Computed values

Compound & Symmetry & Functional & Result & expt. \\
\hline
KMoSe$_2$ & Fd-3m, no. 227 & PBE & calculated direct band gap 0.63 eV & - \\
RbAu2As & I41/amd & r2SCAN & net spin moment 0.00 μB per atom & - \\
Cs$_2$GeBr$_6$ & Fm-3m, no. 225 & HSE06 & calculated energy band gap 1.79 eV & - \\
CaNi5 & P6/mmm & PBE & formation energy per atom -0.11 eV/atom & - \\
La2Co3 & P-3m1 & r2SCAN & ρ 6.44 g/cm3; decomposition energy (negative if stable) 13 meV/atom; cohesive energy of the solid 4.44 eV/atom; DOS at the Fermi level 0.76 per eV per atom & - \\
hexagonal Al$_4$SiC$_4$ & - & r2SCAN & calculated energy band gap 0.57 eV & band gap = 2.4 eV (hexagonal, single crystal, UV-Vis-NIR transmittance) \\
Zn$_5$(ClO$_4$)(NO$_3$)$_9$ & P1, no. 1 & r²SCAN+rVV10 & modulus of elasticity in shear 14 GPa; elastic modulus 36 GPa & - \\
CsSrScBr$_6$ & I-4, no. 82 & r²SCAN+rVV10 & volume per atom 37.6 A^3/atom & - \\